Within r2SCAN, HfV4C3 (space group P63/mmc) (-2% uniaxial strain along [0001]) is found to have a V/N of 11 A^3/atom.
Pb2Si6C5Ge3 (space group P3m1, No. 156) was studied in rev-vdW-DF2, where its V/N equals 16 A^3/atom.
SnCd2Li4GeS8 (space group Pm, No. 6) (under 1 GPa) was studied in PBEsol, where its V/N equals 21 A^3/atom.
BN (space group P-6m2, No. 187) (under 8 GPa) was studied in HSE06@PBE, where its computed minimum direct band gap equals 5.628 eV. As measured, BN (hexagonal (h-BN), P63/mmc) has a smallest direct gap of 6.4 eV (film, 300 K, photocurrent spectroscopy).
Bi (space group P4/nmm, No. 129) was studied in PBE, where its a-axis lattice constant equals 4.642 Å, its length of lattice vector c equals 3.271 Å, its density equals 9.846 g/cm^3, its mean NN distance equals 3.271 Å, its shortest Bi–neighbor distance in the first coordination shell equals 3.271 Å and its longest Bi–neighbour distance in the first coordination sphere equals 3.283 Å. In the lab, Bi (phase not stated) shows a density of 9.8 g/cm³ (solid phase).
Within PBE, the Mg-Mn-Al compound Mg3Mn4Al2 (space group P-1, No. 2) is found to have a V/N of 16 A^3/atom.
orthorhombic CrLuO3 (under 9 GPa) was studied in PBEsol (remark: not the ground state), where its a-axis lattice constant equals 5.448 Å, its b lattice parameter equals 7.317 Å, its length of lattice vector c equals 5.042 Å, its density equals 9.086 g/cm^3, its mean NN distance equals 1.985 Å and its longest Lu–neighbour distance in the first coordination sphere equals 2.570 Å. Experiment gives CrLuO3 (orthorhombic perovskite (GdFeO3 type), Pnma) a = 5.502, b = 7.481, c = 5.179 Å (295 K, Pnma setting, neutron powder diffraction, on the paper's own axes).
Within PET-MAD-S 1.6 (machine-learned potential), a sheet of MoWTe4 (remark: without LO-TO splitting) is found to have a highest-frequency Γ mode without LO–TO splitting of 274 cm^-1.
Within MACE-MPA-0 (machine-learned potential), the tantalum oxide Ta2O5 (space group Pmmn, No. 59) is found to have a V/N of 14 A^3/atom. Experimentally, Ta2O5 (Pmmm) has a volume of 12.73 Å³/atom (diffraction).
the chromium manganese zinc carbide Cr3Mn3Zn2C2 (space group P4mm, No. 99) was studied in MACE-MPA-0 (machine-learned potential) (remark: without LO-TO splitting), where its highest-frequency Γ mode without LO–TO splitting equals 638 cm^-1.
A two-dimensional (2D) nanosheet of GeSe (both in-plane lattice constants changed by +1.5%) was studied in r2SCAN, where its E_vac − E_VBM equals 4.9 eV.
Within PET-OMAD-S (machine-learned potential), the titanium niobium aluminum carbide TiNbAlC (space group P-6m2, No. 187) ((0001) biaxial strain, ε = -0.8%) is found to have an E_strain of 1.754 meV/atom and a half-trace of the in-plane stress tensor (compression negative) of -2.536 GPa.
the barium scandium tantalum oxide Ba2ScTaO6 (space group Pmm2, No. 25) was studied in LDA (remark: doubtful), where its computed band gap E_g equals 0.9 eV. In experiments on Ba2ScTaO6 (Fm-3m), the band gap is 4.66 eV (powder, diffuse reflectance).
Within SevenNet-l3i5 (machine-learned potential), WC (space group Cmcm) (-3.6% uniaxial strain along [100]) is found to have an E_strain of 18.44 meV/atom and a stress along the uniaxial loading direction (positive for tension) of -15.50 GPa.
Within PBE, anti-NiAs-type NbN is found to have a V/N of 11 A^3/atom. As measured, it has a volume of 10.55 Å³/atom (diffraction).
the manganese niobium oxide MnNb2O6 (space group P4_2/mnm, No. 136) (under uniaxial strain of -0.8% in the [110] direction) was studied in PBEsol, where its ⟨ε_⊥⟩ equals 0.117 %.
Within optB88-vdW, the niobium tungsten sulfide NbWS4 (space group P-6m2, No. 187) is found to have a V/N of 19 A^3/atom.
Within LDA, wurtzite AlSb is found to have a computed band gap E_g of 1.0 eV. Experimentally, AlSb (F-43m) has a band gap of 1.63 eV (300 K).
Within r2SCAN, HfZr5N6 (space group P-6m2) (+2.4% biaxial strain in the (10-10) plane) is found to have a density of states N(E) averaged over approximately E_F ± 0.4 eV of 0.291 states/eV per atom, an E_strain of 23.15 meV/atom and a half-trace of the in-plane stress tensor (compression negative) of 12.56 GPa.
W2Si3C5 (space group I-4m2, No. 119) ((001) biaxial strain, ε = -2%) was studied in PET-OMAD-S (machine-learned potential), where its E_strain equals 8.743 meV/atom and its half-trace of the in-plane stress tensor (compression negative) equals -6.431 GPa.
WC-type MoC was studied in LDA, where its density of states N(E) averaged over approximately E_F ± 0.2 eV equals 0.208 states/eV per atom, its Fermi-surface average of v_F equals 5.755 10⁵ m/s, its Drude plasma energy ħω_p averaged over directions equals 4.284 eV, its intraband plasma frequency ω_p (E ∥ ab) equals 4.443 eV, its unscreened plasma frequency along c equals 3.947 eV and its direction-averaged ρλ equals 16.12 10⁻¹⁶ Ω m².
Within GFN1-xTB (tight binding), SiGe (space group R3m) is found to have a V/N of 23 A^3/atom.
Within MACE-MPA-0 (machine-learned potential), C15 LaNi2 (space group Fd-3m) (+1% biaxial strain in the (111) plane) is found to have an E_strain of 1.433 meV/atom and a half-trace of the in-plane stress tensor (compression negative) of 1.368 GPa.
Within PBEsol, GeZrO4 (space group P-4m2, No. 115) is found to have a density of 5.976 g/cm^3, a mean NN distance of 1.951 Å, an a-axis lattice constant of 3.434 Å, a length of lattice vector c of 5.369 Å and a ⟨d⟩ from the Ge site to its 4 NNs of 1.919 Å.
Within PBEsol, Ag2InSn (space group P3m1) (-1.6% biaxial strain in the (0001) plane) is found to have a V/N of 21 A^3/atom.
Within PBE, the zirconium titanium nitride ZrTi2N3 (space group P-3m1, No. 164) is found to have a density of 6.064 g/cm^3, a mean NN distance of 2.170 Å, an a-axis lattice constant of 3.094 Å and a length of lattice vector c of 7.566 Å.
Within PBEsol, a sheet of SnS is found to have an a-axis lattice constant of 4.040 Å, a b lattice parameter of 4.100 Å, a mean NN distance of 2.557 Å, a distance between the outermost atomic planes of 2.836 Å, a shortest S–neighbor distance in the first coordination shell of 2.557 Å and a longest S–neighbour distance in the first coordination sphere of 2.773 Å.
AlCuNF (space group P3m1, No. 156) was studied in WC (remark: doubtful), where its hole eff. mass (directional harmonic avg.) equals 3.866 m0.
the mercury zinc selenide HgZnSe2 (space group R-3m, No. 166) (in the unit cell of PbZnSe2) was studied in PBE, where its computed band gap E_g equals 0.0 eV.
the strontium ruthenium tin oxide Sr2RuSnO6 (space group I4/m, No. 87) (+4.5% strain along the [110] axis, no transverse cell relaxation) was studied in PBE, where its density of states N(E) averaged over approximately E_F ± 0.2 eV equals 0.403 states/eV per atom, its spin polarization near the Fermi level equals -99.02 % and its largest local spin magnetic moment μ_spin equals 1.368 μB.
the magnesium zinc oxide MgZnO2 (space group P3m1, No. 156) ((0001) biaxial strain, ε = +3%) was studied in PBE, where its static ε_r equals 9.
the titanium vanadium niobium oxide TiV2NbO8 (space group Immm, No. 71) was studied in r2SCAN, where its magnetization M equals 0.2 Bohr magnetons per atom.